## PdSn3 [Pmmn]
OFR2 results
remark: doubtful: it includes the strain energy of another functional's geometry
formation energy per atom: -0.2 eV per atom

## Cs$_{2}$UO$_{2}$Br$_{4}$ (cesium uranyl bromide) [C2/m]
BEEF-vdW results
formation energy per atom: -2.3 eV per atom

## SnAuSb [F$\bar{4}$3m]
HSE06 results
formation energy per atom: 0.0 eV per atom

## AgLuSrSSe$_{2}$ [Cmcm]
HSE06 results
remark: doubtful: it includes the strain energy of another functional's geometry
formation energy per atom: -1.7 eV per atom

## MgZnC [P4222]
PBEsol results
formation energy per atom: 0.4 eV per atom

## CuCa$_{8}$ [Fm$\bar{3}$m]
TPSS results
remark: doubtful: it includes the strain energy of another functional's geometry
formation energy per atom: 0.0 eV per atom

## LuNi4Ga2Al [R-3m]
HSE06 results
formation energy per atom: -0.5 eV per atom

## Hf4CO [I41md]
r²SCAN+rVV10 results
formation energy per atom: -1.3 eV per atom

## TaRu2RhAl2 [P4mm]
HSE06 results
remark: doubtful: it includes the strain energy of another functional's geometry
formation energy per atom: -0.9 eV per atom

## Cu$_{2}$In$_{3}$Ca$_{2}$ [C2/m]
AM05 results
remark: doubtful: it includes the strain energy of another functional's geometry
formation energy per atom: -0.2 eV per atom

## NiAs-type PtSn [P63/mmc]
r²SCAN results
formation energy per atom: -0.6 eV per atom
experiment: formation enthalpy -117 kJ/mol, or -0.607 eV per atom (give or take 0.022, at 298 K, by direct calorimetry)

## InNi$_{5}$P [P4/mmm]
PBEsol results
formation energy per atom: -0.4 eV per atom

## Pt$_{7}$W [Fm$\bar{3}$m]
OFR2 results
formation energy per atom: -0.1 eV per atom

## Pd$_{3}$NiZr$_{4}$Sb$_{4}$ [Fmm2]
PET-OMat-S (machine-learned potential) results
remark: doubtful: it includes the strain energy of another functional's geometry
formation energy per atom: -0.5 eV per atom

## La$_{2}$SbTe [Cmme]
r²SCAN+SOC results
formation energy per atom: -1.7 eV per atom

## SnAl$_{2}$SrBa$_{2}$Se$_{9}$ [P$\bar{3}$m1]
PBEsol results
formation energy per atom: -1.0 eV per atom

## BiAgSrBa [F$\bar{4}$3m]
PBEsol results
formation energy per atom: -0.6 eV per atom

## GaWBr$_{6}$ [F$\bar{4}$3m]
WC results
formation energy per atom: -0.7 eV per atom

## CdCu$_{2}$SiTe$_{4}$ [Ama2]
TM results
remark: doubtful: it includes the strain energy of another functional's geometry
formation energy per atom: 0.0 eV per atom

## Pb$_{3}$PdSr [I4mm]
PET-OMat-S (machine-learned potential) results
formation energy per atom: -0.4 eV per atom

## Hg$_{2}$TeS [P4/mmm]
revTPSS results
remark: doubtful: it includes the strain energy of another functional's geometry
formation energy per atom: 0.0 eV per atom

## ZnMgSi$_{2}$O$_{6}$ [P3m1]
MACE-MPA-0 (machine-learned potential) results
formation energy per atom: -2.1 eV per atom

## Hf$_{2}$OCl$_{5}$ [I4/mmm]
SCAN+rVV10 results
remark: doubtful: it includes the strain energy of another functional's geometry
formation energy per atom: -2.2 eV per atom

## AlCu$_{2}$ [C2/c]
PET-OMAD-S (machine-learned potential) results
formation energy per atom: -0.2 eV per atom
experiment: AlCu2 (phase not stated): formation enthalpy -16.5 kcal/mol (298 K)

## PdMoWV [I4mm]
SOGGA results
remark: doubtful: it includes the strain energy of another functional's geometry
formation energy per atom: 0.0 eV per atom

## Ba2ScTaO6 [P4/mmm]
PBEsol results
formation energy per atom: -3.2 eV per atom

## InPt$_{6}$Sb [P4/mmm]
PET-OMat-S (machine-learned potential) results
formation energy per atom: -0.3 eV per atom

## ScSb$_{3}$Se$_{4}$Te$_{2}$ [Cm]
rev-vdW-DF2 results
formation energy per atom: -0.5 eV per atom

## CoMo$_{7}$ [R$\bar{3}$m]
SevenNet-0 (machine-learned potential) results
remark: not the ground state
formation energy per atom: 0.0 eV per atom

## RuN4 [P-1]
MS1 results
remark: doubtful: it includes the strain energy of another functional's geometry
formation energy per atom: 0.7 eV per atom

## Ni4HfSi3 [Cmm2]
r²SCAN results
formation energy per atom: -0.4 eV per atom

## Cu$_{3}$AgRh$_{2}$ [P4/mmm]
PBEsol results
formation energy per atom: 0.1 eV per atom